Calculated properties

(110)-oriented chalcopyrite InCuSe2 surface (space group I-42d, No. 122), thickness t = 6.2 Å by DFT-PBEsol => IP 5.23 eV; vs lab value: InCuSe2 (I-42d): ionisation energy = 5.65 eV (single crystal, (011) face, photoelectron spectroscopy)
B20 PtAl (space group P213, No. 198) by DFT-r2SCAN (remark: doubtful) => average DOS within approximately ±0.4 eV of the Fermi level 0.156 states/eV per atom